{"formula": "orthorhombic Br₃CsPb", "sg": "Pnma, orthorhombic", "lab value": "volume = 39.66 Å³/atom (293 K, diffraction)", "xc": "r2SCAN+rVV10", "volume [Å³/atom]": 39.1}
{"formula": "spherocobaltite (CCoO₃)", "lab value": "a = 4.658, c = 14.958 Å (calcite type (cobalticalcite), 299 K, X-ray diffraction)", "xc": "revTPSS", "lattice constant a [Å]": 4.675, "lattice constant c [Å]": 14.779}
{"formula": "B1 FK", "lab value": "band gap = 11.0 eV (rock-salt, approximate)", "xc": "optB86b-vdW", "calculated band gap [eV]": 6.24}
{"formula": "cubic O₃SrTi", "lab value": "highest zone-centre phonon = 546 cm⁻¹ (cubic perovskite, earlier experimental reports)", "xc": "r2SCAN+rVV10", "remark": "without LO-TO splitting", "highest zone-center phonon frequency [cm-1]": 545}
{"formula": "Ag₂Sc", "sg": "I4/mmm, tetragonal", "lab value": "a = 3.519, c = 8.992 Å (MoSi2 type)", "xc": "r2SCAN+D3", "lattice constant a [Å]": 3.505, "lattice constant c [Å]": 8.857}
{"formula": "MnPd", "sg": "Pm-3m", "xc": "MS2", "formation energy [eV/atom]": -0.46}
{"formula": "HKO", "sg": "P2₁/c, monoclinic", "lab value": "a = 5.947 Å (77 K, neutron powder diffraction, on the paper's own axes)", "xc": "r2SCAN+rVV10", "lattice constant a [Å]": 5.533, "lattice constant b [Å]": 3.946, "lattice constant c [Å]": 7.776, "cell angle β [degrees]": 110.77}
{"formula": "B20 CoSi", "sg": "P2₁3, cubic", "lab value": "formation enthalpy = -24 kcal/mol, or -0.52 eV/atom (FeSi type)", "xc": "PBEsol", "formation energy [eV/atom]": -0.73}
{"formula": "Rh₃Th", "sg": "Pm3̄m, cubic", "lab value": "formation enthalpy = -321.7 kJ/mol, or -0.8335 eV/atom (cubic, 298 K)", "xc": "revTPSS", "formation energy [eV/atom]": -0.66}
{"formula": "CeSn₃", "sg": "Pm3̄m, cubic", "xc": "PBE+D3", "spin moment of Ce [μB]": 0.57}
{"formula": "rhombohedral Bi₂Se₃", "lab value": "bulk modulus = 32.9 GPa (powder, equation-of-state fit)", "xc": "LDA, Reuss's bound, as under hydrostatic pressure", "bulk modulus [GPa]": 43}
{"formula": "brucite Mg(OH)2", "sg": "P-3m1", "lab value": "volume = 8.15 Å³/atom (diffraction)", "xc": "revTPSS", "volume [Å³/atom]": 8.1}
{"formula": "post-perovskite CaO₃Pt", "xc": "r2SCAN+D4", "elastic constant C33 [GPa]": 341, "elastic constant C44 [GPa]": 73.9, "elastic constant C66 [GPa]": 96.9}
{"formula": "cubic O₈W₂Zr", "sg": "P2₁3, cubic", "lab value": "bulk modulus = 75.5 GPa (alpha, cubic, single crystal, 300 K, pulse-echo ultrasound)", "xc": "vdW-DF-cx", "bulk modulus [GPa]": 94}
{"formula": "Ag3VO4", "sg": "C2/c", "lab value": "a = 10.188, b = 4.975, c = 10.201 Å (single crystal, 153 K, single-crystal X-ray diffraction, on the paper's own axes)", "xc": "PBE", "lattice constant a [Å]": 10.482, "lattice constant b [Å]": 5.132, "lattice constant c [Å]": 10.195, "cell angle β [degrees]": 116.38}
{"formula": "CdMoO₆Te", "sg": "P4̄2₁m, tetragonal", "case": "structure relaxed with r2SCAN+rVV10", "lab value": "band gap = 3.59 eV (tetragonal)", "xc": "G0W0 from PBE", "calculated band gap [eV]": 4.87}